Simulation summary

PET-OMat-S (machine-learned potential) gives AgPtTi2 (P4/mmm, tetragonal) a Voigt–Reuss–Hill shear modulus of 54.75 GPa, a Young's modulus E in the Hill approximation of 144.6 GPa, a C11 of 210.9 GPa, a C12 of 90.64 GPa, a C13 of 104.7 GPa and a C33 of 189.0 GPa.

PET-OMAD-S (machine-learned potential) gives Sc3GaN4 (P63mc) a ΔE_f of -1.53 eV atom⁻¹.

r2SCAN meta-GGA predicts that PbIr3 (Pm-3m, cubic) (remark: without LO-TO splitting) has a maximum zone-center phonon frequency (no LO-TO splitting) of 167 cm^-1.

PBE+U gives NiFe3Na4O8 (R-3m, rhombohedral) a largest single-site spin moment (m_max) of 4.240 μ_B.

DFT (PBE) predicts that Ni2Fe3 (P4/mmm, tetragonal) (biaxial ε_∥ = +1.5%, (100) plane) (remark: doubtful) has a ΔE vs. the undeformed cell of 5.899 meV atom⁻¹.

PBE+D3(BJ) gives Ca2P (R-3m) (-1.5% biaxial strain in the (0001) plane, other dimensions held) a density of electronic states g(E) within roughly 0.2 eV on either side of the Fermi level of 0.663 states/eV per atom, a mean Fermi velocity ⟨v_F⟩ of 2.835 10⁵ m/s, a ΔE vs. the undeformed cell of 4.044 meV atom⁻¹ and a ⟨σ_∥⟩ (tension positive) of -1.241 GPa.

r2SCAN+D4 gives an isolated sheet of Sb2AsPS8 a CBM effective mass of 0.54 m_0.

DFT (PBEsol) predicts that ordered Mg0.5Cd0.25Zn0.25S (R-3m, rhombohedral) has a density of 4.175 g/cm3, a ⟨d_NN⟩ of 2.582 angstrom, an a of 3.681 angstrom, a unit-cell parameter c of 36.07 angstrom and a mean bond length between the S site and its 6 nearest neighbours of 2.604 angstrom.

PW91 predicts that rhombohedral germanium selenide has an incompressibility of 37 GPa. In the lab, GeSe (Pnma) shows a bulk modulus of 37.9 GPa.

DFT (PBEsol) gives CoTiGe (P-62m, hexagonal) (biaxial ε_∥ = +0.8%, (0001) plane) a calculated VBM–CBM gap of 0.00 eV.

HSE06@PBE predicts that Mg3Be3Zn2S8 (C2/m) (at 2 GPa) has a calculated VBM–CBM gap of 1.98 eV.

PET-OMAD-S+D3(BJ) (machine-learned potential) gives GaSc4Y2N7 (I4mm, tetragonal) a softest optical mode frequency at q = 0 (negative if unstable) of -154.5 cm^-1.

PBE+U predicts that CrCu2F5 (C2/c, monoclinic) has a volume per atom of 12.5 Å3/atom.

DFT-LDA predicts that NbTi4N5 (R-3m) (remark: doubtful: it includes the strain energy of another functional's geometry) has a ΔE_f of -2.03 eV atom⁻¹.

DFT (PBE) gives NiOs3Sb3As5 (Pm, monoclinic) (-3% biaxial strain parallel to (001), zero out-of-plane strain) a density of electronic states g(E) within roughly 0.4 eV on either side of the Fermi level of 0.255 states/eV per atom, a ΔE vs. the undeformed cell of 35.48 meV atom⁻¹ and a ⟨σ_∥⟩ (tension positive) of -10.76 GPa.

DFT (PBEsol) predicts that AlGaNAs (P3m1, trigonal) (biaxial ε_∥ = -1%, (0001) plane) has a softest optical mode frequency at q = 0 (negative if unstable) of 83.45 cm^-1.

SevenNet-l3i5 (machine-learned potential) gives AlGa6N7 (C2/m, monoclinic) a volume per atom of 9.6 Å3/atom.

DFT (PBE) gives HgTi2N2 (P4mm, tetragonal) an a of 3.908 angstrom, a density of 6.317 g/cm3 and a ⟨d_NN⟩ of 2.098 angstrom.

PET-OMAD-S (machine-learned potential) gives SnZrPb2O6 (Pmm2, orthorhombic) (biaxial ε_∥ = -0.5%, (001) plane) a ΔE vs. the undeformed cell of 0.521 meV atom⁻¹ and a ⟨σ_∥⟩ (tension positive) of -1.187 GPa.

PBE+D3(BJ) predicts that ordered W0.75Mo0.25S2 (Imm2, orthorhombic) (biaxial ε_∥ = +0.8%, (010) plane) (remark: doubtful) has a CBM effective mass of 0.58 m_0.

DFT (PBE) predicts that Co2Ni2GeSi (P-6m2) (on the lattice of Pd2Ni2GeSi) has a density of electronic states g(E) within roughly 0.2 eV on either side of the Fermi level of 0.895 states/eV per atom, a spin polarisation in the vicinity of the Fermi level of -36.63 % and a largest single-site spin moment (m_max) of 1.065 μ_B.

PET-OMAD-S (machine-learned potential) gives Tl3BrI2 (P4/mmm, tetragonal) a ΔE_f of -0.75 eV atom⁻¹.

r2SCAN meta-GGA predicts that Li4GeCO6 (C2) has a mean bond length between the Ge site and its 3 nearest neighbours of 1.717 angstrom.

DFT (PBEsol) gives SnPbCd (Fmmm, orthorhombic) a density of electronic states g(E) within roughly 0.2 eV on either side of the Fermi level of 0.417 states/eV per atom.

vdW-DF2 predicts that ordered LiCl0.75Br0.25 (Cmmm, orthorhombic) (under uniaxial strain of -3% in the [100] direction, other dimensions fixed) has a softest optical mode frequency at q = 0 (negative if unstable) of 91.04 cm^-1.

DFT (PBE) predicts that an isolated sheet of Bi3Se4 has a density of electronic states g(E) within roughly 0.2 eV on either side of the Fermi level of 0.322 states/eV per atom.

DFT-LDA gives Cu3BaO4 (Cmmm, orthorhombic) (biaxial ε_∥ = +2%, (001) plane) a density of electronic states g(E) within roughly 0.2 eV on either side of the Fermi level of 0.394 states/eV per atom and a ⟨σ_∥⟩ (tension positive) of 7.138 GPa.

DFT (PBEsol) gives Ga2Cd3O6 (R3m, rhombohedral) (-1.5% axial strain in the [11-20] direction) a volume per atom of 13.2 Å3/atom.

r2SCAN meta-GGA predicts that YAl3N4 (Cm) has a calculated VBM–CBM gap of 2.92 eV.

DFT (PBEsol) gives GaIn2PAs2 (Cm, monoclinic) (remark: doubtful: the gap is so narrow that the bands may be crossed or inverted) a calculated E_g (direct) of 0.109 eV.

PBE+D3(BJ) predicts that Bi5AsSe3Te3 (P3m1, trigonal) has a volume per atom of 29.7 Å3/atom.

revPBE gives InTl2GaSe4 (P2/m) (+1.5% biaxial strain in the (001) plane, other dimensions held) a calculated VBM–CBM gap of 0.00 eV.